Calculations on the (010) surface of Fe2GeS2Se (Pc, No. 7) (16.9 Å slab) with DFT (PBEsol) (remark: doubtful) yield a work function of 4.34 eV.
Calculations on the (110) surface of 3C-silicon carbide (F-43m, No. 216) (9.3 Å slab, dangling bonds saturated with H) with HSE06@PBE yield a computed smallest direct gap of 2.989 eV. When bulk SiC (3C, F-43m) is measured, the smallest direct gap is 6.0 eV (298 K).
Calculations on the (11-20) surface of AlInCTe (R3m, No. 160) (7.7 Å slab) with DFT (LDA) yield an ionization energy of 4.93 eV.
With PET-OMAD-S (machine-learned potential), we obtain for the (11-20) surface of In3AsSb2 (P3m1, No. 156) (6.8 Å slab) a surface energy of 0.44 J/m2.
Calculations on Zn2CdO3 (C2, No. 5) with DFT (PBE) yield a shortest distance between two atoms of 1.998 Å.
With DFT (PBE), we obtain for a neutral Mo vacancy in MoP (P3m1) (36-atom cell, P-rich) (remark: doubtful) a formation energy of 0.82 eV.
With revPBE, we obtain for the (100) surface of Al5P4As (I-4, No. 82) (4.4 Å slab) (remark: doubtful: it includes the strain energy of another functional's geometry) a surface energy of 1.00 J/m2.
Calculations on the (11-20) surface of Cd2HgS2Te (P3m1) (8.6 Å film) with HSEsol yield an ionization energy of 6.14 eV.
With DFT (PBEsol), we obtain for Zn2MgO3 (Cm, No. 8) a lattice constant a of 11.78 Å, a lattice constant b of 3.259 Å and a lattice constant c of 7.644 Å.
With DFT (PBE), we obtain for a Ge-on-Sb substitution (site 2 of 2) in Sb2FeGaO6 (R3, No. 146) (1 out of 6) a net spin moment of the cell of 14 μB and a largest spin moment on one atom of 3.927 μB.
With DFT (PBE), we obtain for an ultrathin sheet of 1T'-molybdenum ditelluride (layer number N = 1) a work function of 4.50 eV. Measurements on MoTe2 (1T' (monoclinic), P21/m) find a work function of 4.5 eV (film, UPS).
Calculations on a sheet of Al2TeSe with DFT (r2SCAN) yield a hole mass (harmonic mean over directions) of 0.253 m_e.
With SevenNet-0 (machine-learned potential), we obtain for a neutral Ru vacancy in RuNiAl2 (P4/mmm) (under -3% of biaxial strain in the (001) plane, 32-atom cell, from the pure elements) a formation energy of 0.97 eV.
With DFT (PBE), we obtain for Bi4AsTe4I (C2/m, No. 12) a lattice constant a of 21.24 Å, a lattice constant b of 4.389 Å, a lattice constant c of 7.716 Å, a density of 7.178 g/cm³, a mean distance to the nearest neighbour of 3.090 Å and a β of the conventional cell of 95.16 °.
With DFT (PBE), we obtain for the (010) surface of TiZrSiGe (P21/m, No. 11) (5.6 Å slab) (remark: doubtful) a density of states within about 0.2 eV of the Fermi level of 0.416 states/eV per atom.
Calculations on PbSnSi4C5Ge (Pm, No. 6) with PET-MAD-S 1.6 (machine-learned potential) yield a formation energy of 0.37 eV/atom.